DFT results

formula & space group & theory & volume [Å3/atom] & expt. \\
\hline
C4H8I4Sn & P-421c & r2SCAN+D3(BJ) & 18.7 & volume = 19.25 Å³/atom (298 K, diffraction) \\